| Formula | Space group | Case | Functional | Result | experimental value |
|---|---|---|---|---|---|
| Mg3O5Sr2 | Immm, #71 | - | LDA | calculated minimum direct band gap 1.849 eV | - |
| SrH2CaO2BrCl | Cm | - | DD-r2SCANH | calculated minimum direct band gap 7.874 eV | - |
| HfZrN2O | I4mm | at 3 GPa | r2SCAN0 | calculated minimum direct band gap 4.296 eV | - |
| BaF4Hg | P4/mmm, #123 | - | HSE12s | calculated minimum direct band gap 4.744 eV; median optical excitation energy 14.26 eV | - |
| BiSAt | P21/m | +3% uniaxial strain along [100] | BEEF-vdW | calculated minimum direct band gap 1.667 eV | - |
| O6SeSnZn | P312, #149 | - | DD-RSH-CAM | calculated minimum direct band gap 4.530 eV | - |
| HgPb2S6Sn3 | C2/m, #12 | - | vdW-DF3-opt2 | calculated minimum direct band gap 0.290 eV | - |
| ordered CdSe0.5Te0.5 | P-4m2, #115 | uniaxial strain ε = -1.5% along [001] | HSE06 | calculated minimum direct band gap 1.349 eV; E_strained − E_unstrained 0.567 meV atom⁻¹; uniaxial normal stress (compression negative) -0.375 GPa | - |
| AlLaO3 | P63/mmc, #194 | - | GAM | calculated minimum direct band gap 3.630 eV | AlLaO3 (perovskite, R-3c): band gap 5.6 eV |
| CS2 | R-3c, #167 | under 2 GPa pressure | r2SCAN+rVV10 | calculated minimum direct band gap 2.745 eV | - |
| Al2GaN3 | P3m1, #156 | uniaxial strain ε = -1% along [0001] | r2SCAN0 | calculated minimum direct band gap 5.502 eV | Al2GaN3 (alloy, P63mc): band gap 4.87 eV (film, optical transmittance and reflectance) |
| KN3 | R-3m, #166 | - | r2SCAN | calculated minimum direct band gap 4.978 eV | - |